GeSe2 (Ibam)
functional: HSE
calculated band gap: 1.90 eV
measured: GeSe2 (P21/c): band gap = 2.74 eV (at an unstated temperature)

tetragonal KNaO<sub>6</sub>TaW (P4bm)
functional: r²SCAN
modulus of rigidity: 123 GPa
Young's modulus (Y): 303 GPa

SnAs2 (Pbam), temperature: 300
functional: r²SCAN+rVV10
lattice thermal conductivity along the most conductive direction at 300 K (BTE, r2SCAN): 16.71 W/(m·K)
average LTC at 300 K excluding isotope scattering, from r2SCAN Boltzmann transport calculations: 7.09 W/(m·K)
Γ<sub>4ph</sub>/Γ<sub>total</sub> of heat-carrying phonons at 300 K (r2SCAN, BTE): 8.5 %
MFP below which phonons contribute 50% of κ<sub>lat</sub> at 300 K (r²SCAN, BTE): 49.3 nm
phononic thermal conductivity κ<sub>ph</sub> parallel to the crystallographic a axis at 300 K from the BTE at the r2SCAN level: 1.21 W/(m·K)
lattice thermal conductivity along the b axis at 300 K (BTE, r2SCAN): 2.56 W/(m·K)

tetragonal ordered Ge<sub>0.5</sub>Si<sub>0.5</sub>S<sub>2</sub> (I-4)
functional: r²SCAN
E<sub>form</sub>: -0.57 eV/atom